C12H11NO2 (P-1): calculated and measured properties

Volume: calculated: PET-OMat-S+D3(BJ) (machine-learned potential) 8.93 Å³/atom; HSE06+D3(BJ) 9.189 Å³/atom; r²SCAN+rVV10 9.33 Å³/atom; PBEsol+D3 8.499 Å³/atom | experiment: 9.49 Å³/atom (293 K, diffraction)